Simulation summary

- GaAlSb2 [R3m, rhombohedral], neutral Ga vacancy, 28-atom cell, chemical potentials of the pure elements: GGA-PBE (remark: doubtful) defect formation energy 2.36 eV
- CsKF2 [P4/mmm], neutral F vacancy (next to 4 Cs and 2 K), 32-atom cell: GGA-PBEsol mean outward shift of the defect site's first shell of neighbours 0.088 Å, largest shift of a host atom 0.207 Å
- Hf3TiO8 [P-43m, cubic], neutral Hf vacancy, 24-atom cell, chemical potentials of the pure elements: GGA-PBEsol defect formation energy 16.96 eV
- Mg3Al3Cd [Cm, monoclinic]: PET-OMat-S (machine-learned potential) shear modulus (Hill average) 17.83 GPa, Young's modulus (Hill average) 47.52 GPa, highest zone-centre vibration of the computed cell 284.9 cm⁻¹
- β-InSe, 2D sheet, 1L: PBE+D3(BJ) hole mass (harmonic mean over directions) 4.444 m_e
- HYO2 [Pmn21]: AM05 (remark: doubtful: it includes the strain energy of another functional's geometry) energy of formation -2.61 eV per atom
- MgGeN2 [P3m1, trigonal], (11-20)-oriented surface, 8.0 Å thick film: HSE06@PBE ionization potential 5.81 eV
- MoP2 [C2/m, monoclinic], (100)-oriented surface, 14.9 Å thick film: MACE-MPA-0 (machine-learned potential) surface energy 1.50 J/m²
- Li2MgHg [P4/mmm, tetragonal]: MACE-MPA-0 (machine-learned potential) shear modulus (Hill average) 13.90 GPa, Young's modulus (Hill average) 36.06 GPa, Poisson's ratio (Hill average) 0.297, longitudinal speed of sound in a polycrystal 3.015 km/s, transverse speed of sound in a polycrystal 1.620 km/s, elastic Debye temperature 202.8 K
- FeNiB2 [Pmn21, orthorhombic]: MACE-MPA-0 (machine-learned potential) volume 7.9 Å³ per atom
- Ag5CuSn2 [Pm, monoclinic], at a (001) biaxial strain of +0.8%, indices referred to the ordered structure's axes: GGA-PBEsol density of states within about 0.4 eV of the Fermi level 0.268 states/eV per atom
- LaMn2Si2 [I4/mmm, tetragonal]: GGA-PBE lattice constant a 4.009 Å, lattice constant c 10.65 Å [experiment: a = 4.116, c = 10.615 Å (295 K, powder X-ray diffraction)]
- Ga4SeS3 [Cm, monoclinic], 2D sheet, 1L: HSE03 calculated smallest direct gap 3.200 eV
- HfTa2Nb4N7 [C2/m, monoclinic], Bi substitutional on Ta, site fraction 1/6: GGA-PBE lattice constant a 10.40 Å, lattice constant b 3.137 Å, lattice constant c 9.698 Å, mean distance from the doped site to its 6 nearest neighbours 2.374 Å, change in volume per atom 2.816 %
- Ge2N2O [Cmc21, orthorhombic]: PBE0@PBE calculated band gap 4.71 eV
- face-centered cubic Al, (111)-oriented surface, 11.5 Å thick film: RPBE+D3 surface energy 1.09 J/m² [experiment: Al (Fm-3m): mean surface energy 0.98 J/m² (solid-vapor surface)]
- WC-type TaN: PET-MAD-S 1.6 (machine-learned potential) volume 10.7 Å³ per atom [experiment: volume 10.78 Å³/atom (diffraction)]
- Al6Sb5P [Cm, monoclinic]: GGA-PBE energy of formation -0.22 eV per atom
- InAl2BSb4 [R3m, rhombohedral], (11-20)-oriented surface, 6.3 Å thick film: r2SCAN meta-GGA work function 4.57 eV
- Al5PAs3Sb [R3m, rhombohedral], (11-20)-oriented surface, 8.2 Å thick film: GGA-PBE ionization potential 5.16 eV
- 2H-GaAs, (11-20)-oriented surface, 4.0 Å thick film: GGA-PBEsol surface energy 0.53 J/m² [experiment: GaAs (F-43m): surface energy 0.76 J/m² (single crystal, (110) face, double cantilever beam)]
- Al2CO [P-6m2, hexagonal], (11-20)-oriented surface, 8.6 Å thick film: HSE06@PBE electron affinity 2.44 eV
- CdI2-type HfS2, 2D sheet, layer count 4: PBE+D3(BJ) cleavage energy 0.42 J/m²
- NiSi2 [Fm-3m], (111) surface, 18.7 Å film: GGA-PBE (remark: doubtful: it includes the strain energy of another functional's geometry) surface energy 1.01 J/m²